* TaGe2 (space group No. 180), at 15 GPa: LDA volume 14 Å³ per atom [measured: TaGe2 (P6222) at ambient pressure: volume = 15.79 Å³/atom (diffraction)]
* ZrTaC (space group No. 156): r2SCAN+rVV10 density of states within about 0.2 eV of the Fermi level 0.945 states/eV per atom, mean Fermi velocity 2.940 10⁵ m/s, Drude plasma energy (mean over directions) 4.428 eV, Drude plasma energy (in the basal plane) 4.444 eV, Drude plasma energy (along c) 4.396 eV, resistivity times mean free path, ρλ (mean over directions) 8.730 10⁻¹⁶ Ω m²
* CuO (space group No. 131), -2.4% uniaxial strain along [100], other dimensions held: LDA lowest optical phonon at the zone centre (negative if imaginary) 176.8 cm⁻¹
* NiCdC2O6 (space group No. 148), -1% biaxial strain in the (0001) plane: sX-LDA net moment 0.2 μB per atom